Benchmark for C18H12N2O4 (P-1)

### Volume
| source | value | notes |
|---|---|---|
| r2SCAN+rVV10 | 10.06 Å³/atom | calculated |
| expt. | 10.91 Å³/atom | 295 K, diffraction |